First-principles data

CaGeF6 (space group Fm-3m) by LDA => Poisson's ratio (Hill average) 0.339
KBaAs (space group F-43m) by PBEsol => Poisson's ratio (Hill average) 0.296, longitudinal speed of sound in a polycrystal 3.290 km/s, transverse speed of sound in a polycrystal 1.771 km/s, elastic Debye temperature 174.7 K
RuPdCuGa (space group Pmmm) by PBEsol => Poisson's ratio (Hill average) 0.336, longitudinal speed of sound in a polycrystal 5.385 km/s, transverse speed of sound in a polycrystal 2.677 km/s, elastic Debye temperature 378.7 K
MgInF6 (space group Fm-3m) by LDA => Poisson's ratio (Hill average) 0.367
Ca2RhSi (space group Amm2) by PBEsol => Poisson's ratio (Hill average) 0.308, longitudinal speed of sound in a polycrystal 4.619 km/s, transverse speed of sound in a polycrystal 2.431 km/s, elastic Debye temperature 282.8 K
TiNbCN (space group Pmm2) by PBEsol => Poisson's ratio (Hill average) 0.302, longitudinal speed of sound in a polycrystal 8.128 km/s, transverse speed of sound in a polycrystal 4.326 km/s, elastic Debye temperature 656.6 K [lab value: TiNbCN (alloy, Fm-3m): Poisson's ratio 0.22 (sound velocity)]
Sr2TiAlO6 (space group Fm-3m) by r2SCAN => Poisson's ratio (Hill average) 0.244, longitudinal speed of sound in a polycrystal 8.043 km/s, transverse speed of sound in a polycrystal 4.677 km/s, elastic Debye temperature 685.3 K
IrWO4 (space group I41md) by PBEsol => Poisson's ratio (Hill average) 0.367, longitudinal speed of sound in a polycrystal 5.875 km/s, transverse speed of sound in a polycrystal 2.693 km/s, elastic Debye temperature 406.6 K
CoIrNi2Cu8 (space group I4/mmm) by PBEsol => Poisson's ratio (Hill average) 0.340, longitudinal speed of sound in a polycrystal 5.218 km/s, transverse speed of sound in a polycrystal 2.569 km/s, elastic Debye temperature 382.2 K
TaTiW2 (space group P2/m) by PBEsol => Poisson's ratio (Hill average) 0.354, longitudinal speed of sound in a polycrystal 4.675 km/s, transverse speed of sound in a polycrystal 2.221 km/s, elastic Debye temperature 294.6 K
CoNi3Cu2In2 (space group Fmmm) by PBEsol => Poisson's ratio (Hill average) 0.327, longitudinal speed of sound in a polycrystal 5.081 km/s, transverse speed of sound in a polycrystal 2.576 km/s, elastic Debye temperature 368.0 K
MnCo2Ni2 (space group C2/m) by PBEsol => Poisson's ratio (Hill average) 0.198, longitudinal speed of sound in a polycrystal 5.404 km/s, transverse speed of sound in a polycrystal 3.317 km/s, elastic Debye temperature 497.8 K
Ba2MgSbO6 (space group Fm-3m) by PBEsol => Poisson's ratio (Hill average) 0.275, longitudinal speed of sound in a polycrystal 5.687 km/s, transverse speed of sound in a polycrystal 3.167 km/s, elastic Debye temperature 440.1 K
Tl4AsBi3 (space group P-43m) by HISS => Poisson's ratio (Hill average) 0.330, longitudinal speed of sound in a polycrystal 2.590 km/s, transverse speed of sound in a polycrystal 1.305 km/s, elastic Debye temperature 130.6 K
W3Ir (space group Pm-3n) by HSE06 => Poisson's ratio (Hill average) 0.301, longitudinal speed of sound in a polycrystal 5.277 km/s, transverse speed of sound in a polycrystal 2.816 km/s, elastic Debye temperature 376.4 K
LaY2Cd (space group Pmm2) by PBEsol => Poisson's ratio (Hill average) 0.274, longitudinal speed of sound in a polycrystal 3.450 km/s, transverse speed of sound in a polycrystal 1.926 km/s, elastic Debye temperature 208.2 K
TiMnRhGe (space group F-43m) by PBEsol => Poisson's ratio (Hill average) 0.297, longitudinal speed of sound in a polycrystal 6.464 km/s, transverse speed of sound in a polycrystal 3.475 km/s, elastic Debye temperature 491.4 K
Ca4Ru (space group Pm-3m) by HSE06 => Poisson's ratio (Hill average) 0.278, longitudinal speed of sound in a polycrystal 4.462 km/s, transverse speed of sound in a polycrystal 2.474 km/s, elastic Debye temperature 251.4 K
ordered Hf0.5Zr0.5B (space group Amm2) by PBEsol => Poisson's ratio (Hill average) 0.193, longitudinal speed of sound in a polycrystal 6.394 km/s, transverse speed of sound in a polycrystal 3.945 km/s, elastic Debye temperature 552.1 K
Sr2RhZn (space group Amm2) by PBEsol => Poisson's ratio (Hill average) 0.265, longitudinal speed of sound in a polycrystal 3.341 km/s, transverse speed of sound in a polycrystal 1.889 km/s, elastic Debye temperature 208.1 K
RuRh2 (space group Immm) by PBEsol => Poisson's ratio (Hill average) 0.239, longitudinal speed of sound in a polycrystal 6.764 km/s, transverse speed of sound in a polycrystal 3.961 km/s, elastic Debye temperature 550.0 K
Mn3CoB2 (space group Fmm2) by PBEsol => Poisson's ratio (Hill average) 0.299, longitudinal speed of sound in a polycrystal 7.968 km/s, transverse speed of sound in a polycrystal 4.265 km/s, elastic Debye temperature 694.5 K
Y3InN (space group Pm-3m) by BEEF-vdW => Poisson's ratio (Hill average) 0.201, longitudinal speed of sound in a polycrystal 5.423 km/s, transverse speed of sound in a polycrystal 3.316 km/s, elastic Debye temperature 386.2 K
BaCaZn2Ag2 (space group P-3m1) by PBEsol => Poisson's ratio (Hill average) 0.352, longitudinal speed of sound in a polycrystal 3.201 km/s, transverse speed of sound in a polycrystal 1.531 km/s, elastic Debye temperature 176.9 K
Hf3WC4 (space group Pm-3m) by PBEsol => Poisson's ratio (Hill average) 0.215, longitudinal speed of sound in a polycrystal 6.364 km/s, transverse speed of sound in a polycrystal 3.836 km/s, elastic Debye temperature 557.8 K
Mg3TlN (space group Pm-3m) by PBEsol => Poisson's ratio (Hill average) 0.246, longitudinal speed of sound in a polycrystal 4.798 km/s, transverse speed of sound in a polycrystal 2.784 km/s, elastic Debye temperature 360.9 K
Sc2HfCu2 (space group P-3m1) by PBEsol => Poisson's ratio (Hill average) 0.355, longitudinal speed of sound in a polycrystal 4.280 km/s, transverse speed of sound in a polycrystal 2.028 km/s, elastic Debye temperature 255.5 K
Ba2ScZrO6 (space group Fm-3m) by PBEsol => Poisson's ratio (Hill average) 0.269, longitudinal speed of sound in a polycrystal 6.490 km/s, transverse speed of sound in a polycrystal 3.648 km/s, elastic Debye temperature 495.5 K
LiHfRhGe (space group F-43m) by PBEsol => Poisson's ratio (Hill average) 0.297, longitudinal speed of sound in a polycrystal 4.936 km/s, transverse speed of sound in a polycrystal 2.653 km/s, elastic Debye temperature 361.2 K
AgS2 (space group Pa-3) by PBEsol => Poisson's ratio (Hill average) 0.370, longitudinal speed of sound in a polycrystal 4.487 km/s, transverse speed of sound in a polycrystal 2.039 km/s, elastic Debye temperature 256.8 K
cubic lead(II) fluoride by r2SCAN => Poisson's ratio (Hill average) 0.356, longitudinal speed of sound in a polycrystal 3.769 km/s, transverse speed of sound in a polycrystal 1.780 km/s, elastic Debye temperature 230.7 K [lab value: Poisson's ratio 0.333 (fluorite, single crystal, 300 K, Hill average of single-crystal constants, ultrasonic pulse), longitudinal speed of sound 3.431 km/s (fluorite, single crystal, 300 K, Hill average of single-crystal constants, ultrasonic pulse), transverse speed of sound 1.7 km/s (fluorite, single crystal, 298 K, Hill average of single-crystal constants, resonance), Debye temperature 219 K (cubic)]
Sc6Sn2O (space group Fm-3m) by PBEsol => Poisson's ratio (Hill average) 0.322, longitudinal speed of sound in a polycrystal 5.189 km/s, transverse speed of sound in a polycrystal 2.659 km/s, elastic Debye temperature 330.6 K